Calculated properties

Boltzmann equation in PET-MAD, on a structure that the potential relaxed and DFT didn't predicts that boron orthophosphate (I-4) (temperature: 300) has a wave-like tunneling fraction of κL at 300 K from the Boltzmann transport equation with a machine learning potential of 0.50 %, a four-phonon scattering fraction for heat-carrying phonons at 300 K (BTE, MLIP) of 9.8 %, a phonon mean free path at 50% cumulative lattice thermal conductivity at 300 K (BTE, machine-learning potential) of 41.4 nm, a κL along a at 300 K (MLIP, BTE) of 47.10 W m⁻¹ K⁻¹, a lattice thermal conductivity κb at 300 K from BTE calculations with an ML potential of 47.10 W m⁻¹ K⁻¹ and a κL along c at 300 K (MLIP-BTE) of 39.59 W m⁻¹ K⁻¹.

Boltzmann equation in PET-MAD, on a structure that the potential relaxed and DFT didn't gives As2Be2Ca (P-3m1) (temperature: 300, grain: 50) a wave-like tunneling fraction of κL at 300 K from the Boltzmann transport equation with a machine learning potential of 0.45 %, a four-phonon scattering fraction for heat-carrying phonons at 300 K (BTE, MLIP) of 13.9 %, a phonon mean free path at 50% cumulative lattice thermal conductivity at 300 K (BTE, machine-learning potential) of 48.9 nm, a κL along a at 300 K (MLIP, BTE) of 28.71 W m⁻¹ K⁻¹, a lattice thermal conductivity κb at 300 K from BTE calculations with an ML potential of 28.71 W m⁻¹ K⁻¹ and a κL along c at 300 K (MLIP-BTE) of 15.10 W m⁻¹ K⁻¹.

Boltzmann equation in PET-MAD, on a structure that the potential relaxed and DFT didn't predicts that La2Zr2O7 (Fd-3m) (temperature: 300) has a wave-like tunneling fraction of κL at 300 K from the Boltzmann transport equation with a machine learning potential of 26.92 %, a four-phonon scattering fraction for heat-carrying phonons at 300 K (BTE, MLIP) of 12.7 %, a phonon mean free path at 50% cumulative lattice thermal conductivity at 300 K (BTE, machine-learning potential) of 12.2 nm, a κL along a at 300 K (MLIP, BTE) of 2.26 W m⁻¹ K⁻¹, a lattice thermal conductivity κb at 300 K from BTE calculations with an ML potential of 2.26 W m⁻¹ K⁻¹ and a κL along c at 300 K (MLIP-BTE) of 2.26 W m⁻¹ K⁻¹. As measured, La2Zr2O7 (Fd-3m) has a thermal conductivity of 1.55 W/(m K) (pyrochlore, approximate, at elevated temperature up to about 800 C) and a thermal conductivity of 1.6 W/(m K) (pyrochlore, approximate).

Boltzmann equation in PET-MAD, on a structure that the potential relaxed and DFT didn't gives O5TaV (P4/n) (temperature: 300) a wave-like tunneling fraction of κL at 300 K from the Boltzmann transport equation with a machine learning potential of 5.84 %, a four-phonon scattering fraction for heat-carrying phonons at 300 K (BTE, MLIP) of 11.0 %, a phonon mean free path at 50% cumulative lattice thermal conductivity at 300 K (BTE, machine-learning potential) of 18.5 nm, a κL along a at 300 K (MLIP, BTE) of 6.23 W m⁻¹ K⁻¹, a lattice thermal conductivity κb at 300 K from BTE calculations with an ML potential of 6.23 W m⁻¹ K⁻¹ and a κL along c at 300 K (MLIP-BTE) of 5.29 W m⁻¹ K⁻¹.

Boltzmann equation in PET-MAD, on a structure that the potential relaxed and DFT didn't gives La3AsO3 (C2/c) (temperature: 300) a wave-like tunneling fraction of κL at 300 K from the Boltzmann transport equation with a machine learning potential of 9.48 %, a four-phonon scattering fraction for heat-carrying phonons at 300 K (BTE, MLIP) of 5.1 %, a phonon mean free path at 50% cumulative lattice thermal conductivity at 300 K (BTE, machine-learning potential) of 37.5 nm, a κL along a at 300 K (MLIP, BTE) of 2.83 W m⁻¹ K⁻¹, a lattice thermal conductivity κb at 300 K from BTE calculations with an ML potential of 5.73 W m⁻¹ K⁻¹ and a κL along c at 300 K (MLIP-BTE) of 6.17 W m⁻¹ K⁻¹.

Boltzmann equation in PET-MAD, on a structure that the potential relaxed and DFT didn't predicts that Ba3SiO5 (I4/mcm) (temperature: 300) has a wave-like tunneling fraction of κL at 300 K from the Boltzmann transport equation with a machine learning potential of 21.47 %, a four-phonon scattering fraction for heat-carrying phonons at 300 K (BTE, MLIP) of 16.9 %, a phonon mean free path at 50% cumulative lattice thermal conductivity at 300 K (BTE, machine-learning potential) of 3.4 nm, a κL along a at 300 K (MLIP, BTE) of 2.03 W m⁻¹ K⁻¹, a lattice thermal conductivity κb at 300 K from BTE calculations with an ML potential of 2.03 W m⁻¹ K⁻¹ and a κL along c at 300 K (MLIP-BTE) of 1.71 W m⁻¹ K⁻¹.

Boltzmann equation in PET-MAD, on a structure that the potential relaxed and DFT didn't gives MgP2Sn (I-42d) (temperature: 300) a wave-like tunneling fraction of κL at 300 K from the Boltzmann transport equation with a machine learning potential of 0.84 %, a four-phonon scattering fraction for heat-carrying phonons at 300 K (BTE, MLIP) of 8.1 %, a phonon mean free path at 50% cumulative lattice thermal conductivity at 300 K (BTE, machine-learning potential) of 220.5 nm, a κL along a at 300 K (MLIP, BTE) of 15.84 W m⁻¹ K⁻¹, a lattice thermal conductivity κb at 300 K from BTE calculations with an ML potential of 15.84 W m⁻¹ K⁻¹ and a κL along c at 300 K (MLIP-BTE) of 17.06 W m⁻¹ K⁻¹.

Boltzmann equation in PET-MAD, on a structure that the potential relaxed and DFT didn't predicts that As3Ba3Sc (Cmce) (temperature: 300) has a wave-like tunneling fraction of κL at 300 K from the Boltzmann transport equation with a machine learning potential of 21.39 %, a four-phonon scattering fraction for heat-carrying phonons at 300 K (BTE, MLIP) of 7.2 %, a phonon mean free path at 50% cumulative lattice thermal conductivity at 300 K (BTE, machine-learning potential) of 20.9 nm, a κL along a at 300 K (MLIP, BTE) of 0.84 W m⁻¹ K⁻¹, a lattice thermal conductivity κb at 300 K from BTE calculations with an ML potential of 0.83 W m⁻¹ K⁻¹ and a κL along c at 300 K (MLIP-BTE) of 1.00 W m⁻¹ K⁻¹.

Boltzmann equation in PET-MAD, on a structure that the potential relaxed and DFT didn't predicts that CsCuGeTeSe2 (P4cc) (temperature: 300) has a wave-like tunneling fraction of κL at 300 K from the Boltzmann transport equation with a machine learning potential of 39.83 %, a four-phonon scattering fraction for heat-carrying phonons at 300 K (BTE, MLIP) of 12.5 %, a phonon mean free path at 50% cumulative lattice thermal conductivity at 300 K (BTE, machine-learning potential) of 5.4 nm, a κL along a at 300 K (MLIP, BTE) of 0.30 W m⁻¹ K⁻¹, a lattice thermal conductivity κb at 300 K from BTE calculations with an ML potential of 0.30 W m⁻¹ K⁻¹ and a κL along c at 300 K (MLIP-BTE) of 0.68 W m⁻¹ K⁻¹.

Boltzmann equation in PET-MAD, on a structure that the potential relaxed and DFT didn't predicts that CuLiO2 (C2/m) (temperature: 300) has a wave-like tunneling fraction of κL at 300 K from the Boltzmann transport equation with a machine learning potential of 2.51 %, a four-phonon scattering fraction for heat-carrying phonons at 300 K (BTE, MLIP) of 15.3 %, a phonon mean free path at 50% cumulative lattice thermal conductivity at 300 K (BTE, machine-learning potential) of 12.6 nm, a κL along a at 300 K (MLIP, BTE) of 4.42 W m⁻¹ K⁻¹, a lattice thermal conductivity κb at 300 K from BTE calculations with an ML potential of 29.84 W m⁻¹ K⁻¹ and a κL along c at 300 K (MLIP-BTE) of 5.11 W m⁻¹ K⁻¹.

Boltzmann equation in PET-MAD, on a structure that the potential relaxed and DFT didn't gives Cs2MgCd2Te4 (Ibam) (temperature: 300) a wave-like tunneling fraction of κL at 300 K from the Boltzmann transport equation with a machine learning potential of 18.89 %, a four-phonon scattering fraction for heat-carrying phonons at 300 K (BTE, MLIP) of 21.3 %, a phonon mean free path at 50% cumulative lattice thermal conductivity at 300 K (BTE, machine-learning potential) of 11.2 nm, a κL along a at 300 K (MLIP, BTE) of 0.48 W m⁻¹ K⁻¹, a lattice thermal conductivity κb at 300 K from BTE calculations with an ML potential of 0.49 W m⁻¹ K⁻¹ and a κL along c at 300 K (MLIP-BTE) of 0.37 W m⁻¹ K⁻¹.

Boltzmann equation in PET-MAD, on a structure that the potential relaxed and DFT didn't predicts that chalcopyrite magnesium silicon nitride (I-42d) (temperature: 300) has a wave-like tunneling fraction of κL at 300 K from the Boltzmann transport equation with a machine learning potential of 0.76 %, a four-phonon scattering fraction for heat-carrying phonons at 300 K (BTE, MLIP) of 2.0 %, a phonon mean free path at 50% cumulative lattice thermal conductivity at 300 K (BTE, machine-learning potential) of 107.7 nm, a κL along a at 300 K (MLIP, BTE) of 56.60 W m⁻¹ K⁻¹, a lattice thermal conductivity κb at 300 K from BTE calculations with an ML potential of 56.60 W m⁻¹ K⁻¹ and a κL along c at 300 K (MLIP-BTE) of 51.54 W m⁻¹ K⁻¹. In the lab, MgSiN2 (Pna21) shows a thermal conductivity of 23 W/(m K) (polycrystal, 300 K) and a thermal conductivity of 23 W/(m K) (ceramic, 300 K).

Boltzmann equation in PET-MAD, on a structure that the potential relaxed and DFT didn't gives AuGe5Ir4Nb3Ti2 (I-4m2) (temperature: 300) a wave-like tunneling fraction of κL at 300 K from the Boltzmann transport equation with a machine learning potential of 1.09 %, a four-phonon scattering fraction for heat-carrying phonons at 300 K (BTE, MLIP) of 3.4 %, a phonon mean free path at 50% cumulative lattice thermal conductivity at 300 K (BTE, machine-learning potential) of 67.1 nm, a κL along a at 300 K (MLIP, BTE) of 15.79 W m⁻¹ K⁻¹, a lattice thermal conductivity κb at 300 K from BTE calculations with an ML potential of 15.79 W m⁻¹ K⁻¹ and a κL along c at 300 K (MLIP-BTE) of 9.74 W m⁻¹ K⁻¹.

Boltzmann equation in PET-MAD, on a structure that the potential relaxed and DFT didn't gives BaLaSbTe (P4/mmm) (temperature: 300) a wave-like tunneling fraction of κL at 300 K from the Boltzmann transport equation with a machine learning potential of 2.66 %, a four-phonon scattering fraction for heat-carrying phonons at 300 K (BTE, MLIP) of 23.4 %, a phonon mean free path at 50% cumulative lattice thermal conductivity at 300 K (BTE, machine-learning potential) of 23.2 nm, a κL along a at 300 K (MLIP, BTE) of 5.29 W m⁻¹ K⁻¹, a lattice thermal conductivity κb at 300 K from BTE calculations with an ML potential of 5.29 W m⁻¹ K⁻¹ and a κL along c at 300 K (MLIP-BTE) of 3.73 W m⁻¹ K⁻¹.

Boltzmann equation in PET-MAD, on a structure that the potential relaxed and DFT didn't gives magnesium metavanadate (C2/m) (temperature: 300) a wave-like tunneling fraction of κL at 300 K from the Boltzmann transport equation with a machine learning potential of 12.44 %, a four-phonon scattering fraction for heat-carrying phonons at 300 K (BTE, MLIP) of 9.4 %, a phonon mean free path at 50% cumulative lattice thermal conductivity at 300 K (BTE, machine-learning potential) of 5.1 nm, a κL along a at 300 K (MLIP, BTE) of 4.11 W m⁻¹ K⁻¹, a lattice thermal conductivity κb at 300 K from BTE calculations with an ML potential of 6.14 W m⁻¹ K⁻¹ and a κL along c at 300 K (MLIP-BTE) of 3.77 W m⁻¹ K⁻¹.

Boltzmann equation in PET-MAD, on a structure that the potential relaxed and DFT didn't gives PtSeSn (Pca2_1) (temperature: 300) a wave-like tunneling fraction of κL at 300 K from the Boltzmann transport equation with a machine learning potential of 0.66 %, a four-phonon scattering fraction for heat-carrying phonons at 300 K (BTE, MLIP) of 2.8 %, a phonon mean free path at 50% cumulative lattice thermal conductivity at 300 K (BTE, machine-learning potential) of 116.2 nm, a κL along a at 300 K (MLIP, BTE) of 12.33 W m⁻¹ K⁻¹, a lattice thermal conductivity κb at 300 K from BTE calculations with an ML potential of 10.55 W m⁻¹ K⁻¹ and a κL along c at 300 K (MLIP-BTE) of 12.29 W m⁻¹ K⁻¹.

Boltzmann equation in PET-MAD, on a structure that the potential relaxed and DFT didn't gives Al2As4GeHg (I-42m) (temperature: 300, grain: 50) a wave-like tunneling fraction of κL at 300 K from the Boltzmann transport equation with a machine learning potential of 1.05 %, a four-phonon scattering fraction for heat-carrying phonons at 300 K (BTE, MLIP) of 13.5 %, a phonon mean free path at 50% cumulative lattice thermal conductivity at 300 K (BTE, machine-learning potential) of 137.8 nm, a κL along a at 300 K (MLIP, BTE) of 8.66 W m⁻¹ K⁻¹, a lattice thermal conductivity κb at 300 K from BTE calculations with an ML potential of 8.66 W m⁻¹ K⁻¹ and a κL along c at 300 K (MLIP-BTE) of 7.10 W m⁻¹ K⁻¹.

Boltzmann equation in PET-MAD, on a structure that the potential relaxed and DFT didn't predicts that K2Na2BeP2 (C2/m) (temperature: 300) has a wave-like tunneling fraction of κL at 300 K from the Boltzmann transport equation with a machine learning potential of 8.00 %, a four-phonon scattering fraction for heat-carrying phonons at 300 K (BTE, MLIP) of 11.0 %, a phonon mean free path at 50% cumulative lattice thermal conductivity at 300 K (BTE, machine-learning potential) of 17.8 nm, a κL along a at 300 K (MLIP, BTE) of 1.62 W m⁻¹ K⁻¹, a lattice thermal conductivity κb at 300 K from BTE calculations with an ML potential of 2.21 W m⁻¹ K⁻¹ and a κL along c at 300 K (MLIP-BTE) of 2.09 W m⁻¹ K⁻¹.

Boltzmann equation in PET-MAD, on a structure that the potential relaxed and DFT didn't gives Cu2LiSe4Ta (P-42m) (temperature: 300) a wave-like tunneling fraction of κL at 300 K from the Boltzmann transport equation with a machine learning potential of 1.30 %, a four-phonon scattering fraction for heat-carrying phonons at 300 K (BTE, MLIP) of 18.2 %, a phonon mean free path at 50% cumulative lattice thermal conductivity at 300 K (BTE, machine-learning potential) of 72.5 nm, a κL along a at 300 K (MLIP, BTE) of 6.09 W m⁻¹ K⁻¹, a lattice thermal conductivity κb at 300 K from BTE calculations with an ML potential of 6.09 W m⁻¹ K⁻¹ and a κL along c at 300 K (MLIP-BTE) of 2.41 W m⁻¹ K⁻¹.

Boltzmann equation in PET-MAD, on a structure that the potential relaxed and DFT didn't gives lanthanum stannate (Fd-3m) (temperature: 300) a wave-like tunneling fraction of κL at 300 K from the Boltzmann transport equation with a machine learning potential of 7.72 %, a four-phonon scattering fraction for heat-carrying phonons at 300 K (BTE, MLIP) of 8.8 %, a phonon mean free path at 50% cumulative lattice thermal conductivity at 300 K (BTE, machine-learning potential) of 62.7 nm, a κL along a at 300 K (MLIP, BTE) of 5.97 W m⁻¹ K⁻¹, a lattice thermal conductivity κb at 300 K from BTE calculations with an ML potential of 5.97 W m⁻¹ K⁻¹ and a κL along c at 300 K (MLIP-BTE) of 5.97 W m⁻¹ K⁻¹.

Boltzmann equation in PET-MAD, on a structure that the potential relaxed and DFT didn't gives Cu3Ge2NaO6 (P6_3/mcm) (temperature: 300) a wave-like tunneling fraction of κL at 300 K from the Boltzmann transport equation with a machine learning potential of 4.00 %, a four-phonon scattering fraction for heat-carrying phonons at 300 K (BTE, MLIP) of 12.0 %, a phonon mean free path at 50% cumulative lattice thermal conductivity at 300 K (BTE, machine-learning potential) of 44.4 nm, a κL along a at 300 K (MLIP, BTE) of 9.93 W m⁻¹ K⁻¹, a lattice thermal conductivity κb at 300 K from BTE calculations with an ML potential of 9.93 W m⁻¹ K⁻¹ and a κL along c at 300 K (MLIP-BTE) of 18.71 W m⁻¹ K⁻¹.

Boltzmann equation in PET-OMat, on a structure that the potential relaxed and DFT didn't gives As8Ba3Ce3KPa (R-3m) (temperature: 300) a wave-like tunneling fraction of κL at 300 K from the Boltzmann transport equation with a machine learning potential of 4.71 %, a four-phonon scattering fraction for heat-carrying phonons at 300 K (BTE, MLIP) of 7.0 %, a phonon mean free path at 50% cumulative lattice thermal conductivity at 300 K (BTE, machine-learning potential) of 33.6 nm, a κL along a at 300 K (MLIP, BTE) of 3.15 W m⁻¹ K⁻¹, a lattice thermal conductivity κb at 300 K from BTE calculations with an ML potential of 3.15 W m⁻¹ K⁻¹ and a κL along c at 300 K (MLIP-BTE) of 4.13 W m⁻¹ K⁻¹.

Boltzmann equation in PET-OMat, on a structure that the potential relaxed and DFT didn't predicts that NiAu2GeO4 (P2/m) (temperature: 300) has a wave-like tunneling fraction of κL at 300 K from the Boltzmann transport equation with a machine learning potential of 0.91 %, a four-phonon scattering fraction for heat-carrying phonons at 300 K (BTE, MLIP) of 12.8 %, a phonon mean free path at 50% cumulative lattice thermal conductivity at 300 K (BTE, machine-learning potential) of 58.9 nm, a κL along a at 300 K (MLIP, BTE) of 13.03 W m⁻¹ K⁻¹, a lattice thermal conductivity κb at 300 K from BTE calculations with an ML potential of 14.38 W m⁻¹ K⁻¹ and a κL along c at 300 K (MLIP-BTE) of 20.96 W m⁻¹ K⁻¹.

Boltzmann equation in PET-MAD, on a structure that the potential relaxed and DFT didn't predicts that lanthanum scandium gallium garnet (Ia-3d) (temperature: 300) has a wave-like tunneling fraction of κL at 300 K from the Boltzmann transport equation with a machine learning potential of 11.39 %, a four-phonon scattering fraction for heat-carrying phonons at 300 K (BTE, MLIP) of 1.9 %, a phonon mean free path at 50% cumulative lattice thermal conductivity at 300 K (BTE, machine-learning potential) of 118.7 nm, a κL along a at 300 K (MLIP, BTE) of 6.72 W m⁻¹ K⁻¹, a lattice thermal conductivity κb at 300 K from BTE calculations with an ML potential of 6.72 W m⁻¹ K⁻¹ and a κL along c at 300 K (MLIP-BTE) of 6.72 W m⁻¹ K⁻¹.

Boltzmann equation in PET-MAD, on a structure that the potential relaxed and DFT didn't gives YPtAs (F-43m) (temperature: 300) a wave-like tunneling fraction of κL at 300 K from the Boltzmann transport equation with a machine learning potential of 5.32 %, a four-phonon scattering fraction for heat-carrying phonons at 300 K (BTE, MLIP) of 29.2 %, a phonon mean free path at 50% cumulative lattice thermal conductivity at 300 K (BTE, machine-learning potential) of 63.6 nm, a κL along a at 300 K (MLIP, BTE) of 1.39 W m⁻¹ K⁻¹, a lattice thermal conductivity κb at 300 K from BTE calculations with an ML potential of 1.39 W m⁻¹ K⁻¹ and a κL along c at 300 K (MLIP-BTE) of 1.39 W m⁻¹ K⁻¹.

Boltzmann equation in PET-MAD, on a structure that the potential relaxed and DFT didn't gives AsN3Zn2 (Imm2) (temperature: 300) a wave-like tunneling fraction of κL at 300 K from the Boltzmann transport equation with a machine learning potential of 0.37 %, a four-phonon scattering fraction for heat-carrying phonons at 300 K (BTE, MLIP) of 4.4 %, a phonon mean free path at 50% cumulative lattice thermal conductivity at 300 K (BTE, machine-learning potential) of 230.4 nm, a κL along a at 300 K (MLIP, BTE) of 48.55 W m⁻¹ K⁻¹, a lattice thermal conductivity κb at 300 K from BTE calculations with an ML potential of 44.83 W m⁻¹ K⁻¹ and a κL along c at 300 K (MLIP-BTE) of 44.10 W m⁻¹ K⁻¹.

Boltzmann equation in PET-MAD, on a structure that the potential relaxed and DFT didn't gives MgPtOsS4 (Imma) (temperature: 300) a wave-like tunneling fraction of κL at 300 K from the Boltzmann transport equation with a machine learning potential of 1.34 %, a four-phonon scattering fraction for heat-carrying phonons at 300 K (BTE, MLIP) of 3.5 %, a phonon mean free path at 50% cumulative lattice thermal conductivity at 300 K (BTE, machine-learning potential) of 137.8 nm, a κL along a at 300 K (MLIP, BTE) of 11.26 W m⁻¹ K⁻¹, a lattice thermal conductivity κb at 300 K from BTE calculations with an ML potential of 11.40 W m⁻¹ K⁻¹ and a κL along c at 300 K (MLIP-BTE) of 11.82 W m⁻¹ K⁻¹.

Boltzmann equation in PET-OMat, on a structure that the potential relaxed and DFT didn't gives AgDyS3Sr (Pnma) (temperature: 300) a wave-like tunneling fraction of κL at 300 K from the Boltzmann transport equation with a machine learning potential of 19.00 %, a four-phonon scattering fraction for heat-carrying phonons at 300 K (BTE, MLIP) of 11.0 %, a phonon mean free path at 50% cumulative lattice thermal conductivity at 300 K (BTE, machine-learning potential) of 6.4 nm, a κL along a at 300 K (MLIP, BTE) of 0.58 W m⁻¹ K⁻¹, a lattice thermal conductivity κb at 300 K from BTE calculations with an ML potential of 1.60 W m⁻¹ K⁻¹ and a κL along c at 300 K (MLIP-BTE) of 0.57 W m⁻¹ K⁻¹.

Boltzmann equation in PET-MAD, on a structure that the potential relaxed and DFT didn't gives magnesium monoxide (Fm-3m) (temperature: 300) a wave-like tunneling fraction of κL at 300 K from the Boltzmann transport equation with a machine learning potential of 0.46 %, a four-phonon scattering fraction for heat-carrying phonons at 300 K (BTE, MLIP) of 10.2 %, a phonon mean free path at 50% cumulative lattice thermal conductivity at 300 K (BTE, machine-learning potential) of 34.3 nm, a κL along a at 300 K (MLIP, BTE) of 53.96 W m⁻¹ K⁻¹, a lattice thermal conductivity κb at 300 K from BTE calculations with an ML potential of 53.96 W m⁻¹ K⁻¹ and a κL along c at 300 K (MLIP-BTE) of 53.96 W m⁻¹ K⁻¹. As measured, MgO (Fm-3m) has a thermal conductivity of 60 W/(m K) (295 K) and a thermal conductivity of 37.7 W/(m K) (cubic, 311 K).

Boltzmann equation in PET-MAD, on a structure that the potential relaxed and DFT didn't gives NaAlSn2Sb4 (I-4) (temperature: 300) a wave-like tunneling fraction of κL at 300 K from the Boltzmann transport equation with a machine learning potential of 2.94 %, a four-phonon scattering fraction for heat-carrying phonons at 300 K (BTE, MLIP) of 17.9 %, a phonon mean free path at 50% cumulative lattice thermal conductivity at 300 K (BTE, machine-learning potential) of 22.6 nm, a κL along a at 300 K (MLIP, BTE) of 1.82 W m⁻¹ K⁻¹, a lattice thermal conductivity κb at 300 K from BTE calculations with an ML potential of 1.82 W m⁻¹ K⁻¹ and a κL along c at 300 K (MLIP-BTE) of 1.74 W m⁻¹ K⁻¹.

Boltzmann equation in PET-MAD, on a structure that the potential relaxed and DFT didn't predicts that rubidium trifluorozincate (Pm-3m) (temperature: 300) has a wave-like tunneling fraction of κL at 300 K from the Boltzmann transport equation with a machine learning potential of 9.00 %, a four-phonon scattering fraction for heat-carrying phonons at 300 K (BTE, MLIP) of 11.0 %, a phonon mean free path at 50% cumulative lattice thermal conductivity at 300 K (BTE, machine-learning potential) of 5.3 nm, a κL along a at 300 K (MLIP, BTE) of 3.68 W m⁻¹ K⁻¹, a lattice thermal conductivity κb at 300 K from BTE calculations with an ML potential of 3.68 W m⁻¹ K⁻¹ and a κL along c at 300 K (MLIP-BTE) of 3.68 W m⁻¹ K⁻¹.

Boltzmann equation in PET-MAD, on a structure that the potential relaxed and DFT didn't gives zinc silicon diarsenide (I-42d) (temperature: 300) a wave-like tunneling fraction of κL at 300 K from the Boltzmann transport equation with a machine learning potential of 0.72 %, a four-phonon scattering fraction for heat-carrying phonons at 300 K (BTE, MLIP) of 10.3 %, a phonon mean free path at 50% cumulative lattice thermal conductivity at 300 K (BTE, machine-learning potential) of 252.5 nm, a κL along a at 300 K (MLIP, BTE) of 25.20 W m⁻¹ K⁻¹, a lattice thermal conductivity κb at 300 K from BTE calculations with an ML potential of 25.20 W m⁻¹ K⁻¹ and a κL along c at 300 K (MLIP-BTE) of 23.02 W m⁻¹ K⁻¹. In the lab, it shows a thermal conductivity of 14 W/(m K) (298 K).